Within GGA-PBE, TiMoN (#119) (biaxially strained by +0.8% in the (001) plane) is found to have an electronic density of states near the Fermi level (within about 0.2 eV) of 0.581 states/eV per atom, a total energy per atom referenced to zero strain of 1.976 meV atom⁻¹ and a mean in-plane stress σ_∥ (positive = tensile) of 3.283 GPa.

Ge2SbGaTe5 (P3m1) (-1.5% biaxial strain in the (0001) plane) was studied in vdW-DF-cx, where its electronic density of states near the Fermi level (within about 0.2 eV) equals 0.334 states/eV per atom.

ThC (Fm-3m) (on the lattice of ThN) was studied in MS2, where its electronic density of states near the Fermi level (within about 0.2 eV) equals 0.566 states/eV per atom and its ⟨v_F⟩ equals 5.626 10⁵ m/s.

Within vdW-DF-cx, YMgGe (#63) is found to have an electronic density of states near the Fermi level (within about 0.2 eV) of 0.558 states/eV per atom.

B1 tantalum monocarbide was studied in GGA-PBEsol, where its electronic density of states near the Fermi level (within about 0.2 eV) equals 0.310 states/eV per atom and its ⟨v_F⟩ equals 9.728 10⁵ m/s.

Within rVV10, SnSi3C2Ge2 (#156) is found to have an electronic density of states near the Fermi level (within about 0.2 eV) of 0.192 states/eV per atom.

Within GGA-PBEsol, Cd7Si (P4/mmm) is found to have an electronic density of states near the Fermi level (within about 0.2 eV) of 0.350 states/eV per atom.

Within GGA-PBE, rock-salt yttrium monophosphide (#225) is found to have an electronic density of states near the Fermi level (within about 0.2 eV) of 0.106 states/eV per atom, a G_H of 59.18 GPa, a VRH Young's modulus of 144.3 GPa, an elastic stiffness constant C11 of 200.1 GPa, an elastic stiffness constant C12 of 28.54 GPa and an elastic stiffness constant C44 of 45.98 GPa.

Within GGA-PBE, AgIn2 (R3m) (at 1 GPa) is found to have an electronic density of states near the Fermi level (within about 0.2 eV) of 0.391 states/eV per atom.

Within GGA-PBE, HfTaCrN3 (#44) (lattice fixed to that of HfTaNbN3) is found to have an electronic density of states near the Fermi level (within about 0.2 eV) of 0.452 states/eV per atom, a spin polarization P close to the Fermi level of 10.98 % and a maximum spin magnetic moment on a single atom of 2.252 Bohr magnetons.

Within LDA, TiNi2Cu (#225) is found to have an electronic density of states near the Fermi level (within about 0.2 eV) of 0.914 states/eV per atom and a ⟨v_F⟩ of 3.344 10⁵ m/s.

Within r²SCAN, PdCoSi2 (#26) is found to have an electronic density of states near the Fermi level (within about 0.2 eV) of 0.273 states/eV per atom.

Rb2AgMnF6 (#225) (uniaxial [111] strain of -0.8%) was studied in GGA-PBEsol, where its electronic density of states near the Fermi level (within about 0.2 eV) equals 0.213 states/eV per atom, its spin polarization P close to the Fermi level equals 100 %, its maximum spin magnetic moment on a single atom equals 3.334 Bohr magnetons, its total energy per atom referenced to zero strain equals 0.141 meV atom⁻¹ and its stress along the uniaxial loading direction (positive for tension) equals -0.323 GPa.

Within GGA-PBE, Ni2CuSn (#40) (biaxially strained by -0.5% in the (001) plane) is found to have an electronic density of states near the Fermi level (within about 0.2 eV) of 0.635 states/eV per atom, a total energy per atom referenced to zero strain of 0.392 meV atom⁻¹ and a mean in-plane stress σ_∥ (positive = tensile) of -1.094 GPa.

LaRhAs (#109) (uniaxial [110] strain of +3%) was studied in SCAN, where its electronic density of states near the Fermi level (within about 0.2 eV) equals 0.538 states/eV per atom.

PtCu2 (#139) was studied in GGA-PBE, where its electronic density of states near the Fermi level (within about 0.2 eV) equals 0.382 states/eV per atom, its ⟨v_F⟩ equals 7.738 10⁵ m/s, its direction-averaged Drude plasma frequency equals 6.902 eV, its unscreened plasma energy in the basal plane equals 7.149 eV, its ω_p ∥ c equals 6.380 eV and its orientation-averaged ρλ product equals 8.375 10⁻¹⁶ Ω m².

Within PBE+U, WVO4 (I-4m2) (started as I-4m2) is found to have an electronic density of states near the Fermi level (within about 0.2 eV) of 0.361 states/eV per atom, a spin polarization P close to the Fermi level of 76.91 % and a maximum spin magnetic moment on a single atom of 2.112 Bohr magnetons.

Within r²SCAN, In2GaPAs2 (#71) (external pressure of 4 GPa) is found to have an electronic density of states near the Fermi level (within about 0.2 eV) of 0.480 states/eV per atom.

Within GGA-PBEsol, CrNiAs (P-62m) (-2.4% biaxial strain in the (0001) plane) is found to have an electronic density of states near the Fermi level (within about 0.2 eV) of 0.635 states/eV per atom, a spin polarization P close to the Fermi level of 38.07 %, a maximum spin magnetic moment on a single atom of 2.613 Bohr magnetons, a total energy per atom referenced to zero strain of 10.91 meV atom⁻¹ and a mean in-plane stress σ_∥ (positive = tensile) of -5.976 GPa. In the lab, unstrained CrNiAs (P-62m) shows an ordered moment of 1.25 μB (powder, for Cr, neutron diffraction).

Within GGA-PBE, SrIn2Si2 (#139) is found to have an electronic density of states near the Fermi level (within about 0.2 eV) of 0.449 states/eV per atom, a G_H of 12.07 GPa, a VRH Young's modulus of 33.37 GPa, an elastic stiffness constant C11 of 62.23 GPa, an elastic stiffness constant C12 of 49.24 GPa and an elastic stiffness constant C13 of 34.63 GPa.

Ni3Cu5 (#10) was studied in r²SCAN (remark: doubtful), where its electronic density of states near the Fermi level (within about 0.2 eV) equals 0.797 states/eV per atom.

TaW2Mo2 (#12) was studied in TPSS, where its electronic density of states near the Fermi level (within about 0.2 eV) equals 0.438 states/eV per atom.

Nb2W2Mo3 (R3m) was studied in GGA-PBEsol, where its electronic density of states near the Fermi level (within about 0.2 eV) equals 0.804 states/eV per atom.

Within optB88-vdW, Sn2GeSi5 (#156) is found to have an electronic density of states near the Fermi level (within about 0.2 eV) of 0.192 states/eV per atom.